First-principles data

Task: estimate the HSE06 result for EuNi$_2$Si$_2$ in I4/mmm, #139.
Answer: theoretical band gap 0.00 eV

Q: What does HSE06 give for Nb8In in Fmmm?
A: The theoretical band gap is 0.00 eV.

Q: What does GW (G0W0@r²SCAN) give for cubic SrCl$_2$ (uniaxially strained by -2.4% along [110])?
A: The theoretical band gap is 7.87 eV.
When unstrained SrCl2 (Fm-3m) is measured, the band gap is 7.5 eV (Cl K and L2).

Q: What does HSE06 give for chalcopyrite MgSiP$_2$ in I$\bar{4}$2d, #122 (P = 1 GPa)?
A: The theoretical band gap is 1.97 eV.
Experiment gives MgSiP2 (chalcopyrite, I-42d) at ambient pressure a band gap of 2.34 eV (UV-vis-NIR transmittance).